1. GaBNSb (P-6m2): vdW-DF-cx (remark: without LO-TO splitting) top optical phonon 893 cm⁻¹
2. 2H-CuAlO2 (P63/mmc): r²SCAN computed smallest direct gap 2.971 eV
3. hexagonal diamond (C), (0001) in-plane biaxial strain of -0.8%: GW (G₀W₀@PBE) computed band gap 4.46 eV [expt.: unstrained C (diamond, Fd-3m): band gap = 5.5 eV (300 K)]
4. Cd3Zn2S3Se2 (No. 8): r²SCAN hole mass (harmonic mean over directions) 0.332 m_e
5. gray Se, external pressure of 6 GPa: PBE+D3(BJ) volume 21.1 Å³ per atom [expt.: Se (P3121) at ambient pressure: volume = 26.10 Å³/atom (diffraction)]
6. NaBiTi2O6 (No. 99): r²SCAN lowest optical phonon at the zone centre (negative if imaginary) 85.29 cm⁻¹
7. AlBNP (P-6m2): PBEsol+D3 volume 14.8 Å³ per atom
8. ordered MoSe1.75Te0.25 (No. 6): PBE+D3(BJ) energy of formation -0.63 eV per atom
9. Sr2GaSbO6 (No. 123): PBE computed smallest direct gap 1.034 eV
10. ordered W0.375Mo0.625N (No. 12): PET-OMat-S (machine-learned potential) (remark: without LO-TO splitting) top optical phonon 580 cm⁻¹
11. NbWAsP3 (Cm): revPBE density of states within about 0.2 eV of the Fermi level 0.401 states/eV per atom
12. RuCoSn2 (No. 191): r²SCAN (remark: doubtful: it includes the strain energy of another functional's geometry) energy of formation 0.04 eV per atom